Task: estimate the r2SCAN, from the optical spectrum result for LiMgHg [I4mm].
Answer: Drude plasma frequency 7.11 eV

Q: What does HSE06 give for ZnGe2P2Se2 [Pm]?
A: The computed bandgap is 0.41 eV.

Task: estimate the r2SCAN result for ZnAu2O4 [P2_1/c].
Answer: formation energy per atom -0.56 eV per atom

Task: estimate the r2SCAN result for LiNbPd6 [P6_3/mmc].
Answer: density 10.30 g/cm3, energy relative to competing phases 51 meV/atom, atomisation energy per atom 4.41 eV per atom and D(E_F) 0.69 per eV per atom

Q: What does phonons alone in r2SCAN, at 300 K give for SrLaPt2Sb2 [P-3m1]?
A: The electronic mean free path ℓ at T = 300 K calculated with r²SCAN is 12.3 nm.

Q: What does linear response in PBEsol give for SrMg2Pt [Cmcm]?
A: The λ_e-ph is 0.31.

Q: What does PBE give for Pd2AsI2 [R3m]?
A: The average volume per atom is 26.8 Å³ per atom.

Q: What does r2SCAN+U give for Li2VO(P2O7) [P2_1/c]?
A: The formation energy per atom is -2.54 eV per atom.

Q: What does r2SCAN+D4 give for Ge2As2Te5 [P-3m1]?
A: The formation energy per atom is 0.00 eV per atom.

Task: estimate the r2SCAN result for LuRhCd4 [F-43m].
Answer: average volume per atom 19.8 Å³ per atom

Task: estimate the r2SCAN result for TaPd2 [Immm].
Answer: average volume per atom 15.5 Å³ per atom
Experimentally, TaPd2 (Immm) has a volume of 15.36 Å³/atom (diffraction).

Q: What does at 0 K, r2SCAN give for rubidium tetrafluoroaluminate [Ima2]?
A: The largest clamped electro-optic coefficient is 1.41 pm/V, the clamped n³r along the optimal direction is 3.8 pm/V and the maximum clamped n³r/ε (ε along the applied field) is 0.61 pm/V.